DFT results

formula, space group, system, method, mean atomic volume [A^3/atom], measured
HgAsSb, "P3m1, No. 156", +1% biaxial strain in the (0001) plane, SevenNet-0+D3(BJ) (machine-learned potential), 24.7, -
Ba4ZnCd, "P4/nmm, No. 129", -, PET-MAD-S 1.6 (machine-learned potential), 44.7, -
CuAuSn, "I4/mmm, No. 139", +1% biaxial strain in the (001) plane, HSE12s, 18.5, -
PdCu, "R-3m, No. 166", -, MEAM (force field), 13.0, PdCu (Pm-3m): volume 13.34 Å³/atom (diffraction)
V2CrFe, "Fm-3m, No. 225", -, BEEF-vdW, 12.0, -
Na2HgMnCl6, "R3, No. 146", spins alternating (10-11) planes, r2SCAN meta-GGA, 23.9, -
Pd2AlPb3, "Fmm2, No. 42", -, HSEsol, 20.9, -
RhNiAgIn3, Amm2, -, SevenNet-0 (machine-learned potential), 17.6, -